tetragonal MnPtAg intermetallic (#107)
functional: DFT-HSE06
cell volume per atom: 16.3 Å^3/atom

rhombohedral germanium carbide (GeC) (#166), ε_biax = -1.5% in the (0001) plane
functional: PBEsol+D3(BJ)
cell volume per atom: 11.8 Å^3/atom

rhombohedral potassium calcium triiodide (KCaI₃) (#148)
functional: DFT-PBEsol
G_VRH: 4.16 GPa
polycrystalline Young's modulus (Hill): 11.28 GPa
elastic stiffness c11: 20.78 GPa
elastic stiffness c12: 13.11 GPa
elastic stiffness c13: 9.93 GPa
elastic stiffness c33: 14.61 GPa

tetragonal Ba₂HfO₄ (barium hafnium oxide) (#139), constrained to the Ba₂GeO₄ lattice
functional: DFT-HSE06
theoretical electronic band gap: 4.71 eV

monoclinic Ag₂Ga₂S₃Te (#5), +1.5% biaxial strain in (010), no Poisson relaxation
functional: DFT-r2SCAN
strain-induced change in total energy: 4.193 meV/atom
average in-plane normal stress (+ tensile, − compressive): 1.832 GPa

monoclinic CdSbP (#5), uniaxial strain ε = +1% along [100]
functional: DFT-HSE06
remark: without LO-TO splitting
top zone-centre optical mode: 436 cm⁻¹

rhombohedral PbWF₆ (lead tungsten fluoride) (#148)
functional: SevenNet-0 (machine-learned potential)
cell volume per atom: 18.8 Å^3/atom

tetragonal Li₂MgSiSe₄ (#82)
functional: OFR2
cell volume per atom: 23.2 Å^3/atom

monoclinic Si₆CSn₂Ge₃ (#5), ε_biax = +1.6% in the (001) plane
functional: DFT-HSE06
theoretical electronic band gap: 0.46 eV

SrTeO4 (P2/c)
functional: v2-sregTM
conduction-band effective mass: 0.50 m₀

CaTi2O4-type magnesium aluminum oxide, under uniaxial strain of +1% in the [001] direction, other dimensions fixed
functional: DFT-r2SCAN
min. optical phonon freq. at Γ (imag. as negative): 117.6 cm⁻¹
mean electronic dielectric constant ε∞: 3.095
directionally averaged long-wavelength refractive index: 1.759
measured: unstrained MgAl2O4 (Fd-3m): electronic permittivity = 2.77 (300 K, infrared reflectance); unstrained MgAl2O4 (spinel, Fd-3m): refractive index = 1.719 (at 589 nm, artificial)

cubic Sr₄Al₆O₁₂Te (#217)
functional: DFT-PBEsol
cell volume per atom: 17.9 Å^3/atom